Simulation summary

Compound; Space group; Case; measured; Theory; Remark; Result
rhombohedral Li2PtP; #166; -; -; DFT-r2SCAN; -; formation energy per atom -0.8 eV/atom
PbScInS4; Pnma; -; -; r²SCAN+rVV10; -; "density 5.41 g/cm³; energy relative to competing phases -3 meV/atom; E_coh 4.46 eV/atom"
orthorhombic KCuPtS3; #63; -; -; DFT-r2SCAN; -; cell volume per atom 21 Å3/atom
BaZn2Bi2; I4/mmm; -; -; DFT-r2SCAN; -; "density 7.73 g/cm³; energy relative to competing phases 50 meV/atom; E_coh 2.35 eV/atom; density of states at the Fermi level 0.081 per eV per atom"
hexagonal Ba2CaGa6; #191; -; -; DFT-r2SCAN; -; "fraction of incident solar radiation absorbed by a flat surface 52 %; localized surface plasmon resonance quality factor −ε_1/ε_2 at 555 nm 0.00; reflectance (555 nm) 30 %; visible light transmission (VLT) at 10 nm film thickness 46 %; reflectance difference between polarizations at 555 nm 6 points; second-highest principal plasma energy divided by the highest 1"
tetragonal ReBeGa2; #139; -; -; DFT-r2SCAN; the magnetic order is undecided; "maximum magnetic moment on an individual atom 0.64 Bohr magnetons; magnetization 0.00 T; Fermi-level spin polarization magnitude 0.0 %; energy of the lowest non-ferromagnetic order relative to the ferromagnetic state -3 meV per magnetic atom"
hexagonal YCdGa; #187; -; -; DFT-r2SCAN; -; calculated band gap E_g 0.0 eV
NaZnFe2O4; R-3m; -; -; DFT-r2SCAN; the magnetic order is undecided; magnetic moment per atom 0.0 μ_B/atom
hexagonal Nb3N4; #187; -; -; DFT (LDA); -; formation energy per atom -1.2 eV/atom
monoclinic Ca5P8; #12; -; -; DFT-r2SCAN; -; cell volume per atom 22 Å3/atom
ZrNbC; Pnma; wavelength: 450, thickness: 10; -; DFT-PBEsol; -; "chroma C* 5; fraction of incident solar radiation absorbed by a flat surface 47 %; visible light transmission (VLT) at 10 nm film thickness 26 %; spectral width of the hyperbolic region 0.00 eV; reflectance difference between polarizations at 450 nm 13 points"
monoclinic BaZnSi2O6; #15; -; -; DFT-r2SCAN; -; effective mass of electrons 0.42 mₑ
tetragonal VGeAs; #129; -; -; DFT-r2SCAN; -; formation energy per atom -0.3 eV/atom
MgSb2O6; P312; -; MgSb2O6 (P42/mnm): volume 10.97 Å³/atom (diffraction); DFT-HSE06; -; cell volume per atom 11 Å3/atom
tetragonal Nb3Si2; #127; -; -; DFT-r2SCAN; -; "spectral width of the hyperbolic region 0.00 eV; chroma C* 5; L* value 77; a* (redness/greenness) 2; CIELAB yellow-blue coordinate b* 4; lowest principal plasma energy 3.04 eV"
orthorhombic Na5In2S2; #63; -; -; r²SCAN+rVV10; -; calculated band gap E_g 0.0 eV
tetragonal LiPd2CuH; #123; -; -; DFT-PBEsol; -; "electron-phonon-coupling-weighted log-average phonon energy 26.3 meV; electron–phonon coupling constant times mean square phonon energy 760 meV²"
rhombohedral Li2GeTeO6; #146; -; -; DFT-r2SCAN; -; "density 4.96 g/cm³; energy relative to competing phases -19 meV/atom; E_coh 4.38 eV/atom"
orthorhombic BiSBr; #62; -; -; a fit to the RPA's screening (on r²SCAN's bands); -; inverse range of the dielectric screening 1.24 Å⁻¹
beta-CdUO4; -; -; -; DFT-r2SCAN; -; calculated minimum vertical gap between the valence and conduction bands 2.27 eV
monoclinic LiYI4; #10; -; -; r²SCAN+rVV10; -; "hole effective mass in the heaviest direction 7.51 mₑ; separation ΔE between the top valence band and the next lower band at the hole band edge 0.13 eV; closest approach in energy of the next band to the lowest conduction band in the vicinity of the CBM 1.32 eV; minimum energy spacing between the highest and second-highest valence bands near the band edge 0.01 eV; magnitude of the exchange splitting of the conduction band edge 0.00 eV; depth of the highest opposite-spin valence state below the valence band maximum 0.00 eV"
Bi2Te3-type In2Te3; -; -; -; DFT-r2SCAN; -; "current spin polarization P (majority minus minority) 0.0 %; minimum plasma energy ħω_p over all directions 2.46 eV; ω_p (maximum over directions) 3.35 eV; resistivity × mean free path (ρλ) 44.1 10⁻¹⁶ Ω m²; best-axis ρλ product 30.0 10⁻¹⁶ Ω m²; resistivity scaling figure of merit ρ_0 × λ (worst axis) 57.7 10⁻¹⁶ Ω m²"
cadmium thiogallate (CdGa2S4); -; -; volume 22.37 Å³/atom (diffraction); DFT-HSE06; -; cell volume per atom 23 Å3/atom
NaSrHg2; P4/nmm; -; -; DFT-r2SCAN; -; "spectral width of the hyperbolic region 0.00 eV; chroma C* 17; L* value 82; a* (redness/greenness) 8; CIELAB yellow-blue coordinate b* 16; lowest principal plasma energy 3.67 eV"
K2Ag2SnTe4; Fmm2; -; -; DFT-HSE06; -; calculated band gap E_g 1.0 eV
trigonal InGeTe3; #162; -; -; DFT-HSE06; -; calculated band gap E_g 1.1 eV
trigonal Pd3P2S8; #164; -; volume 22.54 Å³/atom (diffraction); HSE06+D3; -; cell volume per atom 22 Å3/atom
rhombohedral SrCd2O3; #160; -; -; DFT-r2SCAN; -; calculated minimum vertical gap between the valence and conduction bands 1.07 eV
NiRhH2; I41/amd; -; -; DFT-PBEsol; -; calculated band gap E_g 0.0 eV
CaCuF4; I4/mcm; -; -; PBEsol+U; -; static k value 8
cubic ScZrZn2; #225; -; -; DFT-PBEsol; -; "electron-phonon-coupling-weighted log-average phonon energy 13.1 meV; London penetration depth λ_L in the clean limit 71 nm; intrinsic coherence length ξ_0 522 nm; electron–phonon coupling constant times mean square phonon energy 122 meV²; thermodynamic critical field H_c at 0 K 7 mT"
monoclinic PdOsSb2Se2; #4; -; -; DFT-PBEsol; -; magnetic moment per atom 0.0 μ_B/atom